Calculated properties

NaSbS₂ (sodium antimony disulfide) (R3̄m, no. 166) by PBEsol → computed smallest direct gap 1.152 eV; vs experiment: NaSbS2 (alloy, Fm-3m): smallest direct gap = 2.0 eV (film, optical absorption)
MnI₂ (manganese(II) iodide) (C2/m, no. 12), [010] axis strained by +3.6%, remaining dimensions unchanged by LDA (remark: doubtful) → CBM effective mass 1.45 m_0